Simulation summary

At the r2SCAN meta-GGA level, the (101) surface of orthorhombic AcInGe (actinium indium germanide) in Imma, #74 shows a vacuum work function of 2.49 eV.
At the r²SCAN+rVV10 level, monoclinic Al1 I3 Te1 Tl2 in P21, #4 shows a calculated density of 5.73 g cm⁻³ and an energy of cohesion of 2.83 eV/atom.
According to r2SCAN meta-GGA, CaMg2PdSi in I4/mmm has a magnetic moment of 0.00 Bohr magnetons per atom.
According to r2SCAN meta-GGA, the (111) surface of ThAuPb in F-43m has a surface energy per unit area of 0.91 J/m2.
According to DD-r²SCANH with spin-orbit coupling, tetragonal N1 O1 Pa1 in P4/nmm, #129 has a difference between the lowest direct and fundamental band gaps (E_dir − E_g) in DD-r2SCANH of 0.19 eV.
According to PBE, the Σ5(210) grain boundary in silver with segregated yttrium has an interfacial separation energy of 1.59 J/m2, a segregation energy ΔE_seg for the least favourably bound solute atom of -0.647 eV and a grain-boundary expansion e_GB of 0.958 Å.
According to r2SCAN meta-GGA, tetragonal LaCoGaGe2 (lanthanum cobalt gallium germanide) in I4mm, #107 has a calculated density of 7.40 g cm⁻³, an energy relative to competing phases of 10 meV atom⁻¹, an energy of cohesion of 4.42 eV/atom and a N(E_F) of 0.34 per eV per atom.
According to r²SCAN, against HSE06's band edges, interstitial hydrogen (H_i) in orthorhombic Li3AgTe2 (lithium silver telluride) in Cmcm, #63 has a depth of the donor charge transition level from the CBM of 1.46 eV, an acceptor energy level E_A measured from the top of the valence band of 1.05 eV and an ionisation energy of the defect's deepest level with respect to the closer band edge of 1.05 eV.
According to r²SCAN+rVV10, FeOCl in Pmmn has an exfoliation energy of 15.0 meV Å⁻².
According to r2SCAN meta-GGA, hexagonal Cd1 K1 O4 P1 in P63, #173 has a formation energy of -2.18 eV/atom.
When CoSb (P63/mmc) is measured, the formation enthalpy is -41.8 kJ/mol (γ). According to r2SCAN meta-GGA, NiAs-type CoSb in P63/mmc has a formation energy of -0.02 eV/atom.
As measured, Co (Fm-3m) has a volume of 11.13 Å³/atom (diffraction). At the r2SCAN meta-GGA level, β-Co (NSP calculation) shows an atomic volume of 9.9 Å³ per atom.